formula & symmetry & system & theory & remark & result & experiment \\
\hline
NbMoSi & P-62m, #189 & - & HSE06 & - & near-Fermi-level density of states (DOS, window half-width ≈ 0.2 eV) 0.263 states/eV per atom; Hill shear modulus 130.2 GPa; VRH Young's modulus 331.1 GPa; C11 412.7 GPa; C12 172.1 GPa; C13 158.8 GPa & - \\
strontium tungsten oxide & P2/c, #13 & - & r2SCAN & - & formation energy -2.8 eV/atom & SrWO4 (I41/a): formation enthalpy -1639 kJ/mol, or -2.832 eV/atom (298 K, Barin's thermochemical tables) \\
NaSrInF$_6$ & P312, #149 & at a pressure of 10 GPa & LDA & - & cell volume per atom 13 Å3/atom & - \\
Ca$_2$Sn$_2$AsP & P4mm, #99 & - & r2SCAN & - & bulk resistivity at room temperature 31 μΩ-cm & - \\
Mg$_2$Zn$_3$STe$_4$ & R3m, #160 & - & HSE06 & - & cell volume per atom 29 Å3/atom & - \\
AgY$_2$AsTe$_2$ & I-4m2, #119 & - & mBEEF & - & formation energy -1.1 eV/atom & - \\
LiCa$_2$AgF$_6$ & R3, #146 & - & PBEsol+D3(BJ) & - & electron band mass 0.62 m₀ & - \\
BaFCl & P4/nmm, #129 & - & DD-PBE0 & - & computed E$_g$ (direct) 8.190 eV & - \\
CuAu-ordered copper thiogallate & - & - & OFR2 & - & computed band gap 0.6 eV & CuGaS2 (phase not stated): band gap 2.53 eV (298 K, direct) \\
Zn$_4$SeS$_2$Te & Cm, #8 & +3.6% strain applied along the [100] axis & HSE06 & - & distance from selenium to the furthest atom in its first coordination sphere 2.559 angstrom; mean lateral strain ε$_{lat}$ -1.046 % & - \\
Au2AlBSe4 & I-4 & - & PET-OMAD-S (machine-learned potential) & - & cell volume per atom 21 Å3/atom & - \\
normal spinel magnesium orthostannate & Fd-3m, #227 & - & HSE06+BSE & - & refractive index at λ = 589 nm from the Bethe–Salpeter equation 1.969 & - \\
RbCa$_2$O$_6$At & R-3, #148 & - & PBEsol & without LO-TO splitting & highest Γ-point phonon frequency 661 cm^-1 & - \\
Ag & Fm-3m & +1.5% biaxial strain in the (111) plane & optB86b-vdW & - & resistivity–mean free path product in the basal plane 8.616 10⁻¹⁶ Ω m²; (ρλ)_c 8.405 10⁻¹⁶ Ω m²; energy relative to the unstrained structure 3.808 meV atom⁻¹; avg. in-plane stress (+ = tension) 2.477 GPa & - \\
BaTeSe$_2$ & P4mm, #99 & (001) plane strained biaxially by +1% & PBEsol & - & cell volume per atom 31 Å3/atom & - \\
Zn$_2$Sc$_3$InO$_8$ & R-3m, #166 & - & MACE-MPA-0 (machine-learned potential) & - & lowest optical phonon frequency at Γ (imaginary shown as negative) 90.43 cm^-1 & - \\